Calculated properties

When NaNbO3 (Pbcm) is measured, the volume is 11.88 Å³/atom (diffraction). GGA-PBE predicts that P-phase NaNbO₃ has a V/N of 12 Å³/atom.
When Fe2As (P4/nmm) is measured, the volume is 13.10 Å³/atom (diffraction). GGA-PBEsol gives Fe₂As in P4/nmm a V/N of 12 Å³/atom.
In the lab, EuGa2Se4 (Fddd) shows a volume of 26.18 Å³/atom (diffraction). PBE+D3 gives EuGa₂Se₄ in Fddd a V/N of 26 Å³/atom.
Experiment gives SrBi2Nb2O9 (Cmc21) a volume of 13.53 Å³/atom (diffraction). vdW-DF-cx predicts that SrBi₂Nb₂O₉ in Cmc2₁ has a V/N of 14 Å³/atom.
vdW-DF2 gives LaNiO2 in P4/mmm a V/N of 14 Å³/atom.
Experimentally, GaN (P63mc) has a volume of 11.52 Å³/atom (diffraction). MS2 gives β-GaN a V/N of 11 Å³/atom.
When Tl2Hg3S4 (C2/c) is measured, the volume is 25.07 Å³/atom (293 K, diffraction). r²SCAN0 predicts that Tl₂Hg₃S₄ in C2/c has a V/N of 27 Å³/atom.
Experiment gives Na3AlF6 (P21/c) a volume of 11.74 Å³/atom (diffraction). LAK gives α-Na₃AlF₆ a V/N of 11 Å³/atom.
Experimentally, Sn2Ta2O7 (Fd-3m) has a volume of 13.08 Å³/atom (diffraction). LAK gives Sn₂Ta₂O₇ in Fd3̄m a V/N of 14 Å³/atom.
BEEF-vdW predicts that Bi₄GeTe₇ in P3̄m1 has a V/N of 36 Å³/atom.
When NaCeP2Se6 (P21/c) is measured, the volume is 25.52 Å³/atom (293 K, diffraction). GGA-PBE predicts that NaCeP₂Se₆ in P2₁/c has a V/N of 27 Å³/atom.
Measurements on Mn2B (I4/mcm) find a volume of 9.29 Å³/atom (diffraction). rVV10 gives tetragonal Mn₂B in I4/mcm a V/N of 9 Å³/atom.
PET-MAD (a learned potential that was trained on r²SCAN), at its own relaxed structure and not DFT's gives Li₃Al₂ in R3̄m a V/N of 16 Å³/atom.
As measured, FeCl2 (R-3m) has a volume of 21.91 Å³/atom (diffraction). r²SCAN+rVV10 predicts that CdCl2-type FeCl₂ has a V/N of 21 Å³/atom.
SCAN predicts that La₂O₂(SO₄) in C2/c has a V/N of 14 Å³/atom.
In the lab, Ba2YInSe5 (Cmc21) shows a volume of 29.37 Å³/atom (153 K, diffraction). vdW-DF3-opt2 gives Ba₂YInSe₅ in Cmc2₁ a V/N of 29 Å³/atom.
GGA-PBEsol predicts that K3GdF6 in P21/c has a V/N of 19 Å³/atom.
r²SCAN+U predicts that RbFeMo₂O₈ in P3̄m1 has a V/N of 18 Å³/atom.
Measurements on FeTe2 (Pnnm) find a volume of 21.44 Å³/atom (diffraction). BEEF-vdW predicts that orthorhombic FeTe₂ has a V/N of 22 Å³/atom.
As measured, ErPO4 (I41/amd) has a volume of 11.73 Å³/atom (diffraction). SCAN gives zircon-type ErPO₄ a V/N of 11 Å³/atom.
As measured, Ag2Nb(S2)(P2S6) (Pnma) has a volume of 20.92 Å³/atom (diffraction). B3LYP gives Ag2Nb(S2)(P2S6) in Pnma a V/N of 23 Å³/atom.
In the lab, Cs2AgBiCl6 (Fm-3m) shows a volume of 31.43 Å³/atom (293 K, diffraction). r²SCANh predicts that elpasolite Cs₂AgBiCl₆ has a V/N of 32 Å³/atom.
Experiment gives MnF2 (P42/mnm) a volume of 13.10 Å³/atom (diffraction). r²SCAN predicts that rutile MnF₂ has a V/N of 13 Å³/atom.
PBE0 predicts that Sc₃CrO₆ in R3̄ has a V/N of 11 Å³/atom.